Computed values

formula  symmetry  case  method  remark  result  expt.
monoclinic AlScGe₂O₇  C2  -  revTPSS  -  theoretical min. direct gap 4.263 eV  -
ScBiS3  R3c  +2% biaxial strain in the (0001) plane  DFT-HSE06  -  theoretical min. direct gap 2.625 eV; strain energy E_s 5.624 meV atom⁻¹; avg. in-plane stress (+ = tension) 1.971 GPa  -
hexagonal UO₃  P6/mmm  -  DFT-HSE06  -  theoretical min. direct gap 1.837 eV; optical transition energy (median) 5.103 eV  UO3 (P21): band gap = 2.17 eV (experimental value quoted from Idriss)
MgK2SiTeSe3  Cm  on the lattice of MgTl2SiTeSe3  DFT-HSE06  -  theoretical min. direct gap 3.159 eV; orientationally averaged effective hole mass (harmonic average) 0.734 m0; optical transition energy (median) 6.431 eV  -
monoclinic Ga₂ScAl₃N₄P₂  Cm  -  CAM-B3LYP  -  theoretical min. direct gap 3.838 eV  -
tetragonal LiCd₂InSe₄  I4̄2m  -  DFT-HSE06  -  theoretical min. direct gap 2.099 eV; orientationally averaged effective hole mass (harmonic average) 0.384 m0  -
C4OS5  Pc  at 2 GPa  HSE06+D3  -  theoretical min. direct gap 2.313 eV; orientationally averaged effective hole mass (harmonic average) 1.482 m0  -
C10H10Cl2HgN6O2  P-1  -  M11  -  theoretical min. direct gap 8.972 eV  -
monoclinic C₂H₄N₂S₂  P2₁/c  -  GW (G₀W₀@HSE06)  -  theoretical min. direct gap 4.556 eV  -
monoclinic Al₇N₂P₂As₃  Cm  -  RS-DDH  -  theoretical min. direct gap 1.643 eV  -
tetragonal Ba₂MgS₂Br₂  I4/mmm  (001) biaxial strain, ε_∥ = +3.6%, ε_⊥ = 0  DFT-PBEsol  -  theoretical min. direct gap 2.838 eV  -
rhombohedral Pb₃SnHgTe₅  R3m  -  evGW0@r2SCAN  -  theoretical min. direct gap 0.697 eV  -
rhombohedral CsNaTlBi  R3m  -  DFT-HSE06  -  theoretical min. direct gap 1.056 eV  -
tetragonal Sn₂ZrPbO₆  P4mm  pressurized to 7.5 GPa  DFT-HSE06  -  theoretical min. direct gap 3.293 eV  -
tetragonal CdZn₂O₃  I4̄m2  -  DFT-PBEsol  doubtful: the gap is so narrow that the bands may be crossed or inverted  theoretical min. direct gap 0.070 eV  -
trigonal Mg₂PbCl₆  P3̄1m  biaxially strained by -1.5% in the (0001) plane  RS-DDH  -  theoretical min. direct gap 6.234 eV  -
triclinic Ba₄SnGe₃O₁₂  P1  biaxially strained by +1% in the (001) plane  DFT-HSE06  -  theoretical min. direct gap 4.769 eV; strain energy E_s 0.738 meV atom⁻¹; avg. in-plane stress (+ = tension) 0.909 GPa  -
tetragonal Bi₂OS₂  P4/nmm  pressurized to 2 GPa  HSE06+D3(BJ)  -  theoretical min. direct gap 1.285 eV  Bi2OS2 (tetragonal layered, CeOBiS2 type, P4/nmm) at ambient pressure: band gap = 0.99 eV (powder, diffuse reflectance)
monoclinic C₁₀H₆Tl₂F₄N₄  C2/m  pressurized to 1 GPa  HSE06+D3(BJ)  -  theoretical min. direct gap 2.984 eV  -
monoclinic SrZrTi₂O₇  C2  -  DFT-HSE06  -  theoretical min. direct gap 5.672 eV  -
GeH2ClI  Pna21  -  TM  -  theoretical min. direct gap 3.753 eV  -
trigonal InGa₅AsSb₅  P3m1  +2.4% [0001] uniaxial strain  PBEsol0  -  theoretical min. direct gap 0.978 eV  -
Na3InCl6  R3  -  HLE17  -  theoretical min. direct gap 4.358 eV  -
rhombohedral LaClAt₂  R3m  -  HSE06+D3  -  theoretical min. direct gap 2.992 eV; orientationally averaged effective hole mass (harmonic average) 0.543 m0  -